Experimentally, IrAs2 (P21/c) has an optical gap of 1.0 eV (arsenopyrite type, powder, 298 K, approximate value, diffuse reflectance). Within r2SCAN, iridarsenite (IrAs2) (P21/c) is found to have a theoretical E$_{gap}$ of 0.91 eV. In the lab, Tl3VS4 (I-43m) shows a band gap of 1.76 eV (cubic, photoconductivity). Within LC-ωPBE, cubic thallium vanadium sulfide (Tl$_{3}$VS$_{4}$) (I-43m) (structure relaxed with r2SCAN+rVV10) is found to have a theoretical E$_{gap}$ of 7.31 eV. In experiments on Zn3P2 (P42/nmc), the band gap is 1.5 eV. Within HSE06, tetragonal trizinc diphosphide (using the r²SCAN-relaxed structure) is found to have a theoretical E$_{gap}$ of 1.20 eV. As measured, ZnLa2BaO5 (I4/mcm) has an optical gap of 4.7 eV (roughly, from a Tauc plot for an indirect gap, at an unstated temperature, by diffuse reflectance, on a powder). Within PBE0, tetragonal ZnLa$_{2}$BaO$_{5}$ (I4/mcm) is found to have a theoretical E$_{gap}$ of 5.41 eV.